DFT results

## gallium aluminum arsenide Ga₃AlAs₄ [P4̄m2, No. 115], +2% biaxial strain in the (001) plane, other dimensions held
GFN1-xTB (tight binding) results
energy difference ΔE with respect to the unstrained lattice: 6.651 meV atom⁻¹
mean biaxial stress (tension positive): 2.242 GPa

## WSSe, 2D slab
PBE0@PBE results
calculated minimum direct energy gap: 2.907 eV

## Al6AsSb5 [Cm]
PBEsol results
directional harmonic mean hole mass ⟨1/mh*⟩⁻¹: 0.185 m₀

## hafnium tantalum silicide Hf₃TaSi₈ [C222, No. 21]
PET-OMat-S (machine-learned potential) results
volume: 15.8 Å3/atom

## Y₂Ni₃SbCl [R3m, No. 160]
PBE results
crystal density: 6.390 g/cm3
average nearest-neighbor distance: 2.512 angstrom
lattice parameter along the a axis: 5.543 angstrom
average distance from the Sb site to its 3 nearest neighbors: 2.506 angstrom

## Ni₂SSe [P4̄m2, No. 115]
WC results
electronic density of states near the Fermi level (within about 0.4 eV): 1.040 states/eV per atom

## CaMgAsI [Pmm2, No. 25], +3% biaxial strain in the (001) plane
PET-OMat-S+D3(BJ) (machine-learned potential) results
volume: 36.0 Å3/atom

## magnesium zinc chloride MgZnCl₄ [Cmmm, No. 65]
SevenNet-0 (machine-learned potential) results
ΔHf: -1.49 eV/atom

## Pb₂SnS₂Se [P3m1, No. 156]
PET-OMAD-S (machine-learned potential) results
ΔHf: -0.51 eV/atom

## mercury bromide HgBr [I4/mmm, No. 139], +3.38% shear strain between [110] and [001]
LDA results
directional harmonic mean hole mass ⟨1/mh*⟩⁻¹: 0.675 m₀

## intermetallic Mo₃Co [P4/mmm, No. 123]
PET-OMat-S (machine-learned potential) results
volume: 14.7 Å3/atom

## titanium cobalt arsenide Ti₆CoAs₄ [C2/m, No. 12]
PBE results
highest spin moment of any atom: 0.000 μB

## Nb2O5 [Pbam]
HSE06@PBE results
calculated minimum direct energy gap: 4.437 eV
experiment: Nb2O5 (orthorhombic, Pbam): band gap 3.5 eV

## hafnium zinc germanide HfZn₂Ge [P4/mmm, No. 123]
PET-OMat-S (machine-learned potential) results
bulk modulus B: 94 GPa

## In2Ga2Se3Te [P3m1], +2.25% shear strain between [11-20] and [1-100]
PBE+D3(BJ) results
energy difference ΔE with respect to the unstrained lattice: 0.874 meV atom⁻¹
stress in shear: 0.494 GPa

## tin tungsten oxide SnWO₅ [Amm2, No. 38], on the lattice of VWO5
PBEsol results
average nearest-neighbor distance: 1.854 angstrom
average distance from the Sn site to its 6 nearest neighbors: 1.990 angstrom

## lanthanum iron silicide LaFeSi [P4/nmm, No. 129]
PBE results
electronic density of states near the Fermi level (within about 0.2 eV): 0.948 states/eV per atom

## indium gallium selenide In₃GaSe₄ [P3m1, No. 156]
PBEsol+D3(BJ) results
remark: doubtful: it includes the strain energy of another functional's geometry
ΔHf: -0.43 eV/atom

## intermetallic CuAl₃ [Pm3̄m, No. 221]
MACE-MPA-0 (machine-learned potential) results
lowest q = 0 optical phonon frequency ν_opt (minus sign if imaginary): 101.2 1/cm

## Sn₂SSe [R3̄m, No. 166]
WC results
remark: doubtful: it includes the strain energy of another functional's geometry
ΔHf: -0.44 eV/atom

## Ge₃Si [P4̄m2, No. 115], +0.75% uniaxial strain along [100]
PET-OMat-S (machine-learned potential) results
remark: without LO-TO splitting
highest Γ-point phonon frequency: 381 1/cm

## Ba [Im3̄m, No. 229]
PW91 results
volume: 62.6 Å3/atom
experiment: volume 62.50 Å³/atom (5 K, diffraction)

## L10 FePd
PBE results
calculated VBM–CBM gap: 0.00 eV

## titanium tantalum carbide Ti₃Ta₅C₄ [P3m1, No. 156], -3% biaxial strain in the (0001) plane, other dimensions held
r²SCAN results
average nearest-neighbor distance: 2.255 angstrom
shortest Ta nearest-neighbour distance: 2.127 angstrom
first-shell Ta bond distance (max.): 2.984 angstrom